Calculated properties

Q: What does r2SCAN+rVV10 give for NiCu4 (I4/m) (-2.4% biaxial strain in the (001) plane)?
A: The volume is 10.9 A^3/atom.

Q: What does r2SCAN+rVV10 give for B19 WIr (-0.75% biaxial strain in the (010) plane)?
A: The volume is 14.7 A^3/atom.
As measured, unstrained WIr (Pmma) has a volume of 14.78 Å³/atom (diffraction).

Task: estimate the OFR2 result for LiMgPdSn (F-43m).
Answer: volume 16.6 A^3/atom
As measured, it has a volume of 16.54 Å³/atom (diffraction).

Q: What does TM give for MoTi (Pm-3m)?
A: The volume is 15.6 A^3/atom.

Q: What does PBEsol give for In2GaAsP2 (I-4m2)?
A: The volume is 24.4 A^3/atom.

Q: What does r2SCANh give for CuAlSe2 (P42/m)?
A: The volume is 26.4 A^3/atom.
In experiments on CuAlSe2 (I-42d), the volume is 21.54 Å³/atom (diffraction).

Q: What does r2SCAN give for Hf2IrSi2 (Immm)?
A: The volume is 16.2 A^3/atom.

Q: What does PBEsol give for Mo (Im-3m) (-1.6% biaxial strain in the (110) plane)?
A: The volume is 15.0 A^3/atom.
As measured, unstrained Mo (Im-3m) has a volume of 15.59 Å³/atom (diffraction).

Q: What does vdW-DF-C09 give for LaLi4Ag2 (I4/mmm)?
A: The volume is 18.5 A^3/atom.

Q: What does HSE06 give for EuMn2P2 (P-3m1) (remark: doubtful)?
A: The volume is 22.2 A^3/atom.

Task: estimate the SevenNet-l3i5 (machine-learned potential) result for ZnHfPtPd (F-43m).
Answer: volume 16.5 A^3/atom

Task: estimate the r2SCAN result for Ta3Sc2Zn (P4/mmm).
Answer: volume 18.7 A^3/atom

Q: What does r2SCAN+rVV10 give for Mn4Rh4BiSb3 (P-43m)?
A: The volume is 19.1 A^3/atom.

Q: What does r2SCAN give for TaNbSi2P2 (P4mm)?
A: The volume is 15.1 A^3/atom.

Task: estimate the PET-OMat-S+D3(BJ) (machine-learned potential) result for Li7TaO6 (R3).
Answer: volume 9.0 A^3/atom

Task: estimate the GAM result for CuHg2GaS4 (I-4).
Answer: volume 23.7 A^3/atom